| formula | space group | case | theory | remark | result | experiment |
|---|---|---|---|---|---|---|
| LiSrZnF₆ | P312, trigonal | (0001) biaxial strain, ε = +1.5% | WC | - | average volume per atom 13.6 Å³/atom | - |
| BePd2 | I4/mmm | - | DFT-PBEsol | - | resistivity ρ at 300 K 3.6 micro-ohm cm | - |
| ZnAl2Se4 | I-42m | +1% biaxial strain in the (110) plane | DFT-HSE06 | - | (110) out-of-plane strain -0.338 % | - |
| PdPtAgGa | I4/mmm, tetragonal | - | MACE-MPA-0 (machine-learned potential) | - | min. optical phonon freq. at Γ (imag. as negative) 66.53 cm^-1 | - |
| CsS | P-6m2, hexagonal | - | DFT-r2SCAN | - | calculated band-gap energy 1.76 eV | - |
| ordered Y₂In₁.₅Ga₀.₅Se | Pm, monoclinic | +0.8% strain applied along the [010] axis | DFT-PBEsol | - | density of states within about 0.2 eV of the Fermi energy 0.233 states/eV per atom; energy relative to the unstrained structure 0.484 meV per atom; uniaxial stress (tension positive) 0.771 GPa | - |
| Ag2Ga2STe3 | P3m1 | on the lattice of In2Ga2STe3 | rVV10 | without LO-TO splitting | highest phonon wavenumber at q = 0 (without LO–TO splitting) 252 cm^-1 | - |
| Zr₆NiInGa | P-6, hexagonal | - | DFT-r2SCAN | - | volumetric mass density 7.020 g/cm³; average nearest-neighbor distance ⟨d_NN⟩ 2.782 angstrom; lattice parameter a 7.958 angstrom; c 3.410 angstrom; average distance from In to its 11 nearest neighbors 3.118 angstrom; average distance from Ga to its 11 nearest neighbors 3.021 angstrom | - |
| CuHf₂Sb₃ | P-4m2, tetragonal | - | DFT-r2SCAN | - | incompressibility 101 GPa | - |
| scheelite-type lutetium orthovanadate | I4₁/a, tetragonal | - | r²SCAN+rVV10+SOC | - | calculated minimum direct band gap 2.922 eV | LuVO4 (I41/amd): optical gap = 3.76 eV (at an unstated temperature, by optical absorption, on a single crystal) |
| LuAsS₂ | Cm, monoclinic | - | DFT-PBEsol | doubtful | ε(0) 14.9 | - |
| BaAu₂PbTe₄ | I222, orthorhombic | - | DFT-HSE06 | - | average volume per atom 36.2 Å³/atom | - |
| SrZnTeO₅ | C2/c, monoclinic | - | DFT-r2SCAN | - | m_e* 0.36 m_e | - |
| ZrVSn | P4/nmm | on the lattice of ZrTiSn | DFT-PBEsol | - | ρ × λ parallel to the c axis 37.51 10⁻¹⁶ Ω m² | - |
| CdB₂GeO₆ | R-3, rhombohedral | - | DFT-r2SCAN | - | calculated minimum direct band gap 4.537 eV | - |
| RbCs₂As | Fm-3m, cubic | - | SevenNet-l3i5 (machine-learned potential) | without LO-TO splitting | highest phonon wavenumber at q = 0 (without LO–TO splitting) 81 cm^-1 | - |